Within r2SCAN, Ba3MgO (barium magnesium oxide) (Pm-3m, No. 221) (remark: without LO-TO splitting) is found to have a highest optical phonon frequency at Γ of 138 cm⁻¹.
Sc3Se2SF3 (R32, No. 155) was studied in optPBE-vdW, where its V/N equals 15.7 Å3/atom.
Within OFR2, ReNi5 intermetallic (P-62m, No. 189) is found to have an E_f of 0.00 eV per atom.
Within mBJ, cubic GaSb is found to have a calculated bandgap of 0.81 eV. As measured, it has a band gap of 0.68 eV (zinc-blende, direct).
Within HSE03, CoNi5 (P-62m) is found to have a V/N of 11.1 Å3/atom.
HfIn2Ga intermetallic (I-4m2, No. 119) (on the lattice of HfIn2Al) was studied in PET-OMat-S (machine-learned potential) (remark: without LO-TO splitting), where its highest optical phonon frequency at Γ equals 164 cm⁻¹.
Within r2SCAN, NbAu2 intermetallic (P6/mmm, No. 191) (at 12 GPa) is found to have a unit-cell parameter a of 4.577 Å, a c-axis length of 2.697 Å, a mass per unit volume of 16.52 g/cm3, an average nearest-neighbour interatomic distance of 2.661 Å, a d_min(Nb–first shell) of 2.697 Å and a maximum distance from Nb to its first-shell neighbors of 2.967 Å. In experiments on NbAu2 (P6/mmm) at ambient pressure, a = 4.63, c = 2.73 Å (diffraction).
Within PBE0, Zn2HfO4 (zinc hafnium oxide) (Cmmm, No. 65) is found to have a V/N of 11.9 Å3/atom.
Within HSE06, ScTiPt4Al2 (P4/mmm) (on the lattice of ScTiNi4Al2) (remark: without LO-TO splitting) is found to have a highest optical phonon frequency at Γ of 419 cm⁻¹.
Within OFR2, Ti2SiC MAX phase is found to have a density of states N(E) averaged over approximately E_F ± 0.2 eV of 0.389 states/eV per atom.
ZrSn2S5Se (P3m1, No. 156) (-0.8% biaxial strain in the (0001) plane) was studied in HSE06+D3(BJ), where its calculated bandgap equals 1.13 eV.
Within SevenNet-0 (machine-learned potential), Ga2Si2S3O3 (P1, No. 1) is found to have a V/N of 17.3 Å3/atom.
Within LDA, Cu2AgAlS4 (copper silver aluminum sulfide) (I-42m, No. 121) is found to have an E_f of -0.54 eV per atom.
SrGe4O9 (C2, No. 5) was studied in rigid-ion Morse (force field), where its compression modulus equals 110 GPa.
Within r²SCAN+SOC, Nb3Ru2Mo2 intermetallic (R-3m, No. 166) is found to have a V/N of 15.9 Å3/atom.
Pt2Pd2Cd intermetallic (Immm, No. 71) was studied in r²SCAN-L, where its calculated bandgap equals 0.00 eV.
Within SevenNet-l3i5 (machine-learned potential), Heusler MnCo2Sb is found to have a frequency of the lowest Γ-point optical mode (negative values denote imaginary frequencies) of 110.1 cm⁻¹.
Within PET-OMat-S+D3(BJ) (machine-learned potential), Y2Se3 (R-3m) is found to have an E_f of -1.85 eV per atom.
Within PBEsol, Zn4SSe3 (I-42m, No. 121) (-1% uniaxial strain along [001]) is found to have a V/N of 21.5 Å3/atom.
Within PBEsol, YPdAs (yttrium palladium arsenide) (Pnma, No. 62) is found to have a G_Hill of 61.30 GPa, a VRH-averaged elastic modulus E of 157.5 GPa, a Poisson's ratio (Voigt–Reuss–Hill average) of 0.285, a polycrystalline longitudinal elastic wave velocity v_l of 5.030 km s⁻¹, a transverse wave speed c_T in a polycrystalline solid of 2.760 km s⁻¹ and a θ_D from elastic constants of 345.8 K.
NiWO4 (nickel tungsten oxide) (P2/c, No. 13) (-0.75% biaxial strain in the (010) plane) was studied in B1WC (remark: not the ground state), where its maximum atom-resolved spin moment equals 1.684 Bohr magnetons. In the lab, unstrained NiWO4 (P2/c) shows an ordered moment of 2.25 μB (single crystal, for Ni, single-crystal neutron diffraction).
MgHg2S3 (magnesium mercury sulfide) (Imm2, No. 44) was studied in HISS, where its calculated lowest direct bandgap equals 1.921 eV.
Within PBEsol, GaAl3AsSb3 (P3m1, No. 156) (-1.2% uniaxial strain along [0001]) is found to have a strain energy E_s of 1.361 meV/atom and a σ_uniaxial (tensile > 0) of -1.283 GPa.
Within r²SCAN+D3(BJ), Ba2SH2 (P-3m1, No. 164) is found to have a hole effective mass m_h* harmonically averaged over directions of 0.720 mₑ.
Within PBEsol+DMFT, A15 Nb3In is found to have a largest paramagnetic-state d-shell local moment at long times of 0.203 Bohr magnetons, a largest instantaneous d-electron local moment of 1.756 Bohr magnetons and a mass enhancement m*/m of 1.154.
Within r²SCAN+D3(BJ), SrCaSc4O8 (strontium calcium scandium oxide) (F-43m, No. 216) is found to have a static dielectric constant κ of 16.9.
Pb4Hg2SnTe7 (R3m) was studied in HSE06, where its calculated bandgap equals 0.00 eV.
Mo3C2 (molybdenum carbide) (C2/m, No. 12) was studied in optB86b-vdW, where its calculated bandgap equals 0.00 eV. When Mo3C2 (phase not stated) is measured, the band gap is 0 eV (metallic, no gap).
BaCu2GeS4 (P3_121, No. 152) (+0.8% biaxial strain in the (0001) plane) was studied in PBEsol, where its strain energy E_s equals 0.942 meV/atom and its average of the two in-plane principal stresses (tension taken as positive) equals 0.892 GPa.
Zn2SeTe (P3m1) was studied in r2SCAN, where its V/N equals 25.6 Å3/atom.
Within r2SCAN, Ca2MgNSb (P4/mmm, No. 123) is found to have a compression modulus of 68 GPa.
MgZn2HgTe4 (magnesium zinc mercury telluride) (Pm, No. 6) was studied in vdW-DF2 (remark: doubtful: it includes the strain energy of another functional's geometry), where its E_f equals -0.42 eV per atom.